DFT results

According to PBEsol+D3(BJ), monoclinic GeSi2N4 [Cc] ((001) in-plane biaxial strain of +1%) has a theoretical bandgap energy of 3.10 eV.

According to r2SCAN, tetragonal ordered Hf0.25Zr0.5Ti0.25O2 [I-4] has a theoretical bandgap energy of 3.82 eV.

At the r2SCAN level, hexagonal InI3O9 [P63] shows a theoretical bandgap energy of 3.81 eV.

At the PBE+D3(BJ) level, trigonal Sn3S2Se4 [P3m1] shows a theoretical bandgap energy of 0.59 eV.

At the PBE level, monoclinic Sn5Sb [Cm] (strained +3.38% in shear between [010] and [100]) shows a theoretical bandgap energy of 0.00 eV.

According to HSE06@PBE, a sheet of Sb2SeTe2 (+1.5% biaxial strain in its plane) has a theoretical bandgap energy of 1.12 eV.

At the B3LYP level, trigonal ordered Sc0.5Ga0.25Al0.25N [P3m1] ((0001) in-plane biaxial strain of -3%) shows a theoretical bandgap energy of 4.50 eV.

According to B3LYP, anatase (TiO2) (under biaxial strain of +2% in the (001) plane, other dimensions fixed) has a theoretical bandgap energy of 3.78 eV. As measured, unstrained TiO2 (anatase, I41/amd) has a band gap of 3.2 eV.

At the PBE+U level, orthorhombic ZrSi3O8 [Immm] shows a theoretical bandgap energy of 3.05 eV.

At the PBEsol level, Cs2LiScCl6 [R-3m] shows a theoretical bandgap energy of 3.83 eV.

At the LAK level, trigonal HfTaNbC3 [P3m1] shows a theoretical bandgap energy of 0.00 eV.

According to HSE06@PBE, a 2D sheet of Bi2Te2Se (under an in-plane biaxial strain of -1%) has a theoretical bandgap energy of 1.39 eV.

At the HSE06 level, a 2D sheet of ordered SnS0.5Se0.5 (keeping the Ge2SSe lattice) shows a theoretical bandgap energy of 1.58 eV.

At the PBEsol level, orthorhombic YScInN3 [Imm2] shows a theoretical bandgap energy of 1.11 eV.

According to PBE0@PBE, LaLuO3 [Pnma] has a theoretical bandgap energy of 8.28 eV. As measured, it has an optical gap of 5.6 eV (perovskite).

According to HSE06@PBE, orthorhombic CdBiS2Cl [Pnma] has a theoretical bandgap energy of 2.89 eV.

According to HSEsol, tetragonal AgLaTiO4 [I4mm] has a theoretical bandgap energy of 3.03 eV.

At the PBE0@PBE level, Ca2BeF6 [Immm] shows a theoretical bandgap energy of 8.95 eV.

According to HSE06@PBE, a 2D sheet of CaCl2 (uniaxial strain εyy = +1.5%, y in-plane and ⊥ shortest lattice vector) has a theoretical bandgap energy of 7.58 eV.

According to TASK, Cd2SSe [P3m1] (on the lattice of Hg2SSe) has a theoretical bandgap energy of 2.18 eV.

According to PBE, cubic CaLaTa2O6 [Fm-3m] has a theoretical bandgap energy of 0.00 eV.

At the GW (G0W0@PBE) level, cubic MgO [F-43m] shows a theoretical bandgap energy of 5.76 eV. Experiment gives MgO (rocksalt, Fm-3m) a band gap of 7.77 eV (300 K).

At the LDA level, monoclinic Y2GaVO7 [Cm] (uniaxial strain ε = -2.25% along [010]) shows a theoretical bandgap energy of 2.90 eV.

According to vdW-DF-C09, monoclinic ordered AlAs0.875Sb0.125 [Pm] ((001) in-plane biaxial strain of +1%) has a theoretical bandgap energy of 1.33 eV.

According to PBE0@PBE, monoclinic ordered Ge0.5Si2.5N4 [Pm] (strained +3.38% in shear between [001] and [010]) has a theoretical bandgap energy of 6.16 eV.

According to revPBE, Nb2Cu [P4/mmm] has a theoretical bandgap energy of 0.00 eV.

According to WC, SiO2 [P6222] has a theoretical bandgap energy of 5.76 eV. Experiment gives SiO2 (amorphous, fused silica) a band gap of 8.7 eV.

According to LAK, orthorhombic SnPb2S3 [Immm] ((001) in-plane biaxial strain of +1.5%) has a theoretical bandgap energy of 0.71 eV.

At the LDA level, cubic K2SnBr6 [Fm-3m] shows a theoretical bandgap energy of 0.99 eV.

According to vdW-DF, orthorhombic AlB7N8 [Imm2] has a theoretical bandgap energy of 3.11 eV.

According to HSE06@PBE, monoclinic ordered GaP0.5As0.5 [Cm] has a theoretical bandgap energy of 1.97 eV. Experimentally, GaP0.5As0.5 (alloy, F-43m) has a band gap of 2.0 eV (300 K).

At the r2SCAN+rVV10 level, Cr2AlB2 MAB phase shows a theoretical bandgap energy of 0.00 eV.